formula; symmetry; system; method; remark; volume [Å3/atom]; experiment
Ba₂SrCl₆; P6̄2m, No. 189; -; r²SCAN+D3(BJ); -; 27.4; -
Mo2RuNi; Pmmm; -; LDA; -; 13.3; -
ordered Sc₀.₆Al₀.₄N; R3̄m, No. 166; -; r²SCAN-L; -; 10.1; -
K₂ZnGeCl₆; R3, No. 146; -; r²SCAN+SOC; -; 31.9; -
HfMn₄Zn; F4̄3m, No. 216; -; MACE-MPA-0 (machine-learned potential); -; 13.2; -
ScAu₄In; Cmmm, No. 65; -; BLYP; -; 20.2; -
Zn₅S₂SeTe₂; Cm, No. 8; (001) plane strained biaxially by -1%; Stillinger-Weber (force field); -; 23.7; -
ZrTaRu₂; Fm3̄m, No. 225; -; optB88-vdW; -; 16.7; -
MgCu₂SiTe₄; I4̄2m, No. 121; -; OFR2; -; 27.1; -
Ru₂N; Pnnm, No. 58; -; PET-MAD-S 1.6 (machine-learned potential); -; 11.5; -
antiperovskite Lu3InN; Pm-3m; -; BEEF-vdW; -; 20.8; volume 20.39 Å³/atom (diffraction)
CsLiMnTe2; I-4m2; -0.8% biaxial strain in the (001) plane; r2SCAN; not the ground state; 32.8; -
V₃PtS₃Se₅; P3m1, No. 156; -; rVV10; -; 20.6; -
K₂O (potassium monoxide); Pnma, No. 62; -; PBEsol; -; 19.7; K2O (Fm-3m): volume 22.22 Å³/atom (diffraction)
BaMgAu₂Al₂; P3̄m1, No. 164; -; r2SCAN; -; 23.2; -
Sc2AlGaN4; C2/m; -; r2SCAN; -; 10.1; -
wurtzite GaP; P63mc; +3% biaxial strain in the (11-20) plane; LDA; -; 20.9; unstrained GaP (F-43m): volume 20.24 Å³/atom (diffraction)
AlAs; P42/mnm; -; LDA; -; 23.6; AlAs (F-43m): volume 22.67 Å³/atom (diffraction)
wurtzite-stannite copper zinc silicon sulfide; -; -; PBEsol+D3; -; 17.5; volume 18.26 Å³/atom (296 K, diffraction)
Na3Li2InO4; C2; -; HSE06; -; 14.2; -
MgTe; R-3m; -0.5% biaxial strain in the (0001) plane; HSE06+D3(BJ); -; 30.3; unstrained MgTe (P63mc): volume 32.42 Å³/atom (diffraction)
GaAl₃As₂PSb; Pm, No. 6; (001) plane strained biaxially by -1%; HSE06; -; 23.5; -
cinnabar (mercuric sulfide); P3₂21, No. 154; -; HSE06+D3(BJ); -; 23.0; volume 23.55 Å³/atom (diffraction)
Ba₂OsBiO₆; R3̄, No. 148; under uniaxial strain of +1.5% in the [11̄00] direction; B3LYP; not the ground state; 15.9; -